Within r2SCAN meta-GGA, the (001) face of monoclinic Zr2O3I2 (C2/m) is found to have a surface energy σ of 0.03 J/m2. monoclinic lutetium protactinium oxide (LuPaO4) (C2/m) was studied in r2SCAN meta-GGA, where its average volume per atom equals 12.6 Å³/atom. The (0001) face of hexagonal Ti2S3 (dititanium trisulfide) (P6_3/mmc) was studied in r2SCAN+rVV10, where its surface energy σ equals 0.20 J/m2. ErIr3B (Pm-3m) was studied in r2SCAN meta-GGA (remark: 4f levels left out), where its calculated energy band gap equals 0.00 eV. orthorhombic AlBaGeN3 (Pmc2_1) was studied in HSE06 hybrid DFT, where its calculated direct gap E_g^dir equals 3.59 eV, its calculated band-gap energy (incl. SOC) equals 3.45 eV, its ρ equals 5.67 g/cm3 and its energy relative to the most stable decomposition products equals 41 meV atom⁻¹. Within HSE06 hybrid DFT, tetragonal lithium copper gallium sulfide (Li3CuGa4S8) (P-4) is found to have a calculated band-gap energy (incl. SOC) of 3.29 eV. Within PBE0, YVO4 (I41/amd) is found to have an average volume per atom of 13.2 Å³/atom. In experiments on YVO4 (I41/amd), the volume is 13.28 Å³/atom (diffraction). Co15Cr(TeO3)8F16 (P1) was studied in r2SCAN+U, where its ρ equals 5.43 g/cm3. Within HSE06 hybrid DFT, Ge11Si6 (R-3m) is found to have a total magnetic moment per atom of 0.00 μB per atom. monoclinic GdBa35Ge16O4 (Pm) was studied in r2SCAN meta-GGA (remark: the magnetic order is undecided), where its total magnetic moment per atom equals 0.14 μB per atom. orthorhombic strontium hafnium nitride (SrHfN2) (Pna2_1) was studied in r2SCAN meta-GGA, where its modulus of rigidity equals 37 GPa and its Young's modulus E equals 98 GPa. Within r2SCAN meta-GGA, orthorhombic Cr-Ni-Sn compound CrNi23Sn8 (Amm2) is found to have a ρ of 9.63 g/cm3, an energy relative to the most stable decomposition products of 24 meV atom⁻¹, an E_coh of 4.38 eV per atom and a density of states at the Fermi energy of 0.57 per eV per atom. Within r2SCANh, rhombohedral Mg3Ag4TeO8 (R-3m) is found to have an average volume per atom of 12.8 Å³/atom. Within HSE06 hybrid DFT, monoclinic magnesium titanium nitride (Mg6Ti9N16) (P2/m) is found to have a calculated energy band gap of 0.99 eV. Within r2SCAN meta-GGA, Ru2AlB2 (Cmmm) is found to have a ρ of 7.93 g/cm3, an energy relative to the most stable decomposition products of 130 meV atom⁻¹, an E_coh of 6.09 eV per atom and a density of states at the Fermi energy of 0.32 per eV per atom. Within an estimate of Ce³⁺'s light (r2SCAN+U ΔSCF and a learned potential's force constants, scaled to measurement), tetragonal Al2Mg2Ba2Li2GeSiN8 (P-4) is found to have an estimated photon energy of 5d → 4f emission from trivalent cerium of 1.62 eV.